LaMnSi (P4/nmm, No. 129), no spin by r2SCAN meta-GGA => volume 20.2 Å³/atom
rocksalt TiC by the RPA on the bulk modulus (on r2SCAN's orbitals) => random phase approximation (RPA) bulk modulus B 260 GPa [measured: bulk modulus = 240 GPa]
ordered HgTe₀.₂S₀.₈ (P3m1, No. 156) by r2SCAN+rVV10 => volume 27.3 Å³/atom
YInSe₃ (R3m, No. 160) by r2SCAN+rVV10 => density ρ 5.12 g/cm3, energy above the convex hull of competing phases 26 meV/atom, crystal binding energy relative to isolated atoms 4.43 eV/atom
Rb₆Na₂MnW₆O₂₄·12H₂O (R3̄m, No. 166) by r2SCAN+U+rVV10 => density ρ 4.20 g/cm3, energy above the convex hull of competing phases 0 meV/atom
ZnAl₂Se₂S₂ (Imma, No. 74) by r2SCAN meta-GGA => volume 19.5 Å³/atom
beta-ZrNCl by r2SCAN+rVV10 => volume 17.3 Å³/atom [measured: volume = 17.29 Å³/atom (diffraction)]
Hg₂ZnTeS₂ (Cmc2₁, No. 36) by r2SCAN+rVV10 => magnetic moment 0.00 μB/atom
TlPaO₃ (Pm3̄m, No. 221) by r2SCAN meta-GGA => magnetic moment 0.00 μB/atom
KTe₃O₆F (R3̄, No. 148) by r2SCAN meta-GGA => K_0 34 GPa
CaCN₂ (R3̄m, No. 166) by r2SCAN meta-GGA => K_0 75 GPa
SrCaSn (Pnma, No. 62) by r2SCAN meta-GGA => density ρ 3.90 g/cm3, energy above the convex hull of competing phases -36 meV/atom, crystal binding energy relative to isolated atoms 3.19 eV/atom